DFT results

ScBi2FeO6 (R3), +0.75% uniaxial deformation along [0001] by optB88-vdW (remark: not the ground state) => magnetic moment 0.50 Bohr magnetons per atom
FeCo (R-3m) by TPSS => magnetic moment 2.07 Bohr magnetons per atom [experiment: FeCo (Pm-3m): saturation moment per atom = 2.42 μB (ordered alloy)]
K2MnF6 (Fm-3m), fixed Rb2MnF6 cell by rVV10+U => magnetic moment 0.33 Bohr magnetons per atom
MnFeTi4O8 (F-43m), (001) biaxial strain, ε = -2% by DFT (PBEsol) => magnetic moment 0.48 Bohr magnetons per atom
MnMoAs2Cl2 (Cm) by optB88-vdW => magnetic moment 0.42 Bohr magnetons per atom
Fe7Co (Cmmm) by DFT-LDA => magnetic moment 2.22 Bohr magnetons per atom
HfMoTiO6 (Imm2) by DFT (PBE) => magnetic moment 0.22 Bohr magnetons per atom
ScLaBiFeO6 (R3), +2.4% biaxial strain in the (0001) plane, other dimensions held by mBJ => magnetic moment 0.50 Bohr magnetons per atom
VMnFe4 (P-6m2) by DFT (PBE) (remark: doubtful) => magnetic moment 1.20 Bohr magnetons per atom
spinel ZnCr2S4 by RPBE => magnetic moment 0.86 Bohr magnetons per atom [experiment: saturation moment per atom = 0.8571 μB (single crystal, in a saturating field, 1.5 K, pulsed-field magnetisation)]
Cs2Fe2As2O7 (Imm2) by DFT (r2SCAN) => magnetic moment 0.00 Bohr magnetons per atom
Li5VSi2O8 (C2) by PBE+U => magnetic moment 0.12 Bohr magnetons per atom